According to HSEsol, Ni3 O4 Zn1 in R-3m (remark: doubtful: the step to a band edge, which was taken from another method's bands, may not hold here) has a calculated largest gap near E_F of 3.458 eV and a calculated HOMO-LUMO gap of 3.458 eV.
According to HSE06@PBE, Mg4 O8 Pb1 Sn1 in F-43m (remark: doubtful) has a calculated largest gap near E_F of 2.448 eV.
According to DFT (LDA), a neutral Al-on-As antisite defect (site 6 of 7) in ordered AlAs0.875Sb0.125 in Pm (32-atom simulation cell) (remark: doubtful) has a calculated largest gap near E_F of 0.540 eV.
At the DFT (PBE) level, a neutral Si-on-C antisite defect (next to 1 Hf and 3 Si) in C2 Hf1 Si1 in P3m1 (32-atom simulation cell) shows a calculated largest gap near E_F of 0.512 eV and a calculated HOMO-LUMO gap of 0.512 eV.
According to r2SCANh, Se on the S site in černýite (Cu2CdSnS4) (1 out of 16) (remark: doubtful) has a calculated largest gap near E_F of 0.888 eV. In the lab, undoped Cu2CdSnS4 (tetragonal, I-42m) shows a band gap of 1.38 eV.
At the r2SCAN+rVV10 level, Ga6TeSe5 in Cm shows a calculated largest gap near E_F of 1.036 eV and a calculated HOMO-LUMO gap of 1.036 eV.
According to LAK, Nb on the Ta site in O5 Ta2 in Cmmm (1 out of 8) has a calculated largest gap near E_F of 2.725 eV and a calculated HOMO-LUMO gap of 2.725 eV. Experiment gives O5 Ta2 (phase not stated) a band gap of 4.0 eV (n-type).
According to hybrid DFT (HSE06), ThCN in C2/m has a calculated largest gap near E_F of 2.256 eV and a calculated HOMO-LUMO gap of 2.256 eV.
According to PBE+D3, F on the S site (site 2 of 2) in Al1 P1 S4 in P222 (1 out of 16) has a calculated largest gap near E_F of 1.732 eV and a calculated HOMO-LUMO gap of 0.665 eV.
At the DFT (PBE) level, Ta on the Sn site in ordered Sn0.5Si0.5O2 in I41/amd (x_Ta = 16.7%) shows a calculated largest gap near E_F of 2.048 eV and a calculated HOMO-LUMO gap of 0.000 eV.
At the HSE06@PBE level, I2 S1 Sb2 Se1 in Pmc21 shows a calculated largest gap near E_F of 1.930 eV and a calculated HOMO-LUMO gap of 1.930 eV.
According to hybrid DFT (HSE06), a neutral vacancy on the O sublattice (site 2 of 3) in ordered Ge0.25Si0.75O2 in Cmmm (24-atom simulation cell) has a calculated largest gap near E_F of 4.325 eV and a calculated HOMO-LUMO gap of 4.325 eV.
At the DFT (PBE) level, Cd on the Ga site (site 5 of 5) in Al1 Ga5 N6 in P3m1 (1 out of 20) shows a calculated largest gap near E_F of 1.572 eV and a calculated HOMO-LUMO gap of 0.000 eV.
According to DFT (PBE), Ba2 In1 Te5 Y1 in P21 has a calculated largest gap near E_F of 0.726 eV and a calculated HOMO-LUMO gap of 0.726 eV. Experiment gives Ba2 In1 Te5 Y1 (Cmc21) a band gap of 1.36 eV (powder, diffuse reflectance).
At the DFT (PBE) level, a neutral Ga vacancy in InGaAlSb3 in P3m1 (24-atom cell) shows a calculated largest gap near E_F of 0.286 eV and a calculated HOMO-LUMO gap of 0.000 eV.
According to HSEsol, ordered Zr0.75Ti0.25O2 in I-42m has a calculated largest gap near E_F of 5.006 eV and a calculated HOMO-LUMO gap of 5.006 eV.
At the GFN1-xTB (tight binding) level, ordered Ge0.25Si0.75 in P1 shows a calculated largest gap near E_F of 0.370 eV and a calculated HOMO-LUMO gap of 0.370 eV.
According to PBE+D4, ordered Mg0.5Zn0.5Cl2 in P2/m has a calculated largest gap near E_F of 4.408 eV and a calculated HOMO-LUMO gap of 4.408 eV.
According to PBE0@PBE, Mo substituting for W (site 4 of 4) in W4S7Te in P3m1 (1 in 12) has a calculated largest gap near E_F of 1.510 eV and a calculated HOMO-LUMO gap of 1.510 eV.
According to optB88-vdW, a neutral H vacancy in inverse perovskite LiSrH3 in Pm-3m (40-atom cell) has a calculated largest gap near E_F of 1.168 eV and a calculated HOMO-LUMO gap of 0.000 eV.
According to hybrid DFT (HSE06), a neutral Sb vacancy in BSbO4 in I-4 (24-atom cell) (remark: doubtful) has a calculated largest gap near E_F of 1.373 eV.
At the DFT (PBE) level, Cd on the Al site in Al1 La2 O6 Sc1 in R-3 (1 out of 4) shows a calculated largest gap near E_F of 3.782 eV and a calculated HOMO-LUMO gap of 0.000 eV.
According to hybrid DFT (HSE06), Mn1 Se1 in R-3m has a calculated largest gap near E_F of 2.321 eV, a calculated HOMO-LUMO gap of 2.321 eV and a largest on-site spin moment of 4.456 μ_B. In experiments on Mn1 Se1 (NaCl type, Fm-3m), the band gap is 2.5 eV.
At the revTPSS level, a neutral vacancy on the S sublattice in niningerite (MgS) (32-atom simulation cell) shows a calculated largest gap near E_F of 1.493 eV and a calculated HOMO-LUMO gap of 1.493 eV.